DFT results

compound	space group	case	theory	remark	computed VBM–CBM gap [eV]	observed
TaMnNi5Rh	Pmmm	+0.8% uniaxial strain along [010]	vdW-DF-C09	-	0.00	-
Ca2C	Fm-3m	-	HSE06 hybrid DFT	-	0.83	-
Ga8N7Sb	I-42m	-	r2SCAN meta-GGA	-	0.00	-
Pb6S2SeTe3	Pmmm	-	HSE06 hybrid DFT	-	0.43	-
rutile-type TaO$_{2}$	-	+1.5% strain applied along the [100] axis	LAK	-	0.00	TaO2 (P42/mnm): band gap 0.3 eV (film, spectroscopic ellipsometry)
BiCoRbCl$_{6}$	No. 149	ferromagnetic configuration	GGA-PBEsol	doubtful: so small a gap may close between the k-points	0.04	-
Cr$_{2}$MoNbC$_{2}$	No. 6	-	HSE03	-	0.00	-
InPtTi	No. 194	-	MS-B86bl	-	0.00	-
MgP$_{4}$O$_{8}$	No. 2	-	WC	-	0.88	-
OsMoKO$_{6}$	No. 162	-	HSE06 hybrid DFT	doubtful: a missing or small moment may come from starting with too little spin, or none	0.00	-
Ca3SiO	Pnma	-0.5% biaxial strain in the (010) plane	HSE06 hybrid DFT	-	0.61	unstrained Ca3SiO (Pnma): band gap 0.87 eV (powder, diffuse reflectance)
PtTiMo$_{2}$Se$_{8}$	No. 10	at p = 2 GPa	N12	-	0.00	-
FeGaO4	I41md	-	HSE06 hybrid DFT	-	0.66	-
Pd$_{4}$TiMg	No. 65	lattice parameters set to MgTiAu$_{4}$ values	r2SCAN meta-GGA	-	0.00	-
P$_{2}$Te$_{3}$	No. 164	lattice parameters set to As$_{2}$Te$_{3}$ values	PBEsol+D3(BJ)	-	0.00	-
Au$_{5}$VAs	No. 123	-	HSE12	not the ground state; doubtful: the cell isn't fully relaxed	0.00	-
Pd$_{6}$ZrLa	No. 123	+1.5% uniaxial deformation along [100], cell otherwise fixed	rSCAN	-	0.00	-
GdRu2Si2	I4/mmm	-	HSE06 hybrid DFT	-	0.00	-
NiSbSe$_{4}$	No. 12	at p = 2 GPa	HSE06 hybrid DFT	-	0.00	-
Zr$_{2}$LaNaO$_{6}$	No. 123	-	WC	-	3.12	-
Sc2Ge2O7	C2/m	at 9 GPa	GW (G0W0 from HSE06)	-	7.59	-
rock-salt AlN	-	-1.5% strain applied along the [001] axis	HSE06 hybrid DFT	-	5.98	unstrained AlN (2H, P63mc): band gap 6.2 eV (direct)
C4H10Cl2N10Zn	C2/c	at 8 GPa	HSE06 hybrid DFT	-	5.69	-
ordered Rb$_{3}$OCl$_{0.5}$Br$_{0.5}$	No. 65	lattice parameters set to K$_{6}$O$_{2}$ClBr values	HSE06 hybrid DFT	-	1.94	-